DFT results

At the HSE06@PBE level, CdSn5O6 in Cm shows a theoretical band gap of 0.9 eV.
At the DFT-PBE level, O13Pb4Sb2Ti2 in Imm2 (ε_biax = +1.5% in the (100) plane, all other strains zero) shows a theoretical band gap of 1.4 eV.
According to GLLB-SC, Bi2Cl8Hg3S2 in C2/m (-2% equibiaxial strain in (001)) has a theoretical band gap of 4.9 eV. Experimentally, unstrained Bi2Cl8Hg3S2 (C2/m) has a band gap of 3.26 eV (optical measurement).
At the DFT-PBEsol level, Al2CdSe4 in Fd-3m shows a theoretical band gap of 1.4 eV. In experiments on Al2CdSe4 (I-4), the band gap is 3.07 eV (single crystal, 85 K, transmittance and reflectance).
According to DFT (LDA), In3GaTe2Se2 in Cm (-1.5% uniaxial strain along [100], other dimensions held) (remark: doubtful: the gap is so narrow that the bands may be crossed or inverted) has a theoretical band gap of 0.1 eV.
According to PBE+D3(BJ), ordered W0.5Mo0.5Se3 in Pmma (at a pressure of 2 GPa) has a theoretical band gap of 0.0 eV.
According to DFT (LDA), Al2GaSb3 in P3m1 (+1.2% axial strain in the [0001] direction) has a theoretical band gap of 0.3 eV.
According to DFT-PBE, C5Si7 in P3m1 (+3.6% shear strain between [1-100] and [0001]) has a theoretical band gap of 0.0 eV.
According to DFT-r2SCAN, CeGe2LuMg in Cmmm has a theoretical band gap of 0.0 eV.
At the DFT-HSE06 level, PbSSnTe in C2/m shows a theoretical band gap of 0.5 eV.
According to PBE+D3(BJ), NbWS2Te2 in P-6m2 (+1.8% shear strain between [11-20] and [1-100]) has a theoretical band gap of 0.0 eV.
At the DFT (LDA) level, NbO5Ta in Pmn2_1 shows a theoretical band gap of 2.0 eV.
At the GW (G0W0@PBE) level, yttrium fluoride (YF3) in Pm-3m (R32 starting configuration) shows a theoretical band gap of 10.8 eV.
At the DFT-HSE06 level, Sc3AlN4 in Pmmm shows a theoretical band gap of 1.3 eV.
According to TPSS, CK in Immm has a theoretical band gap of 3.7 eV.
At the DFT-PBEsol level, AuSn3 in Pm-3m shows a theoretical band gap of 0.0 eV.